DFT results

Formula & Symmetry & Case & Theory & Volume [Å³/atom] & experimental value \\
\hline
monoclinic SnGeSi$_8$C$_2$ & #8 & - & PET-OMAD-S (machine-learned potential) & 17.6 & - \\
monoclinic MgZnHg$_4$Se$_4$Te$_2$ & #8 & external pressure of 2 GPa & r2SCAN & 28.5 & - \\
cubic boron nitride (BN) & #216 & - & r2SCAN+D3(BJ) & 5.8 & volume 5.91 Å³/atom (diffraction) \\
TlCu3O2 & P2 & - & r2SCAN+rVV10 & 15.7 & - \\
HfAuCuIn & F-43m & - & mBEEF & 17.3 & - \\
monoclinic Ge$_5$Si$_3$ & #6 & biaxially strained by +1.2% in the (001) plane & PBEsol & 22.0 & - \\
ScRbO2 & P63/mmc & - & PBEsol+U & 16.2 & volume 14.63 Å³/atom (diffraction) \\
triclinic MgBiSbF$_{12}$ & #1 & biaxially strained by +1.5% in the (001) plane & PET-OMat-S+D3(BJ) (machine-learned potential) & 14.5 & - \\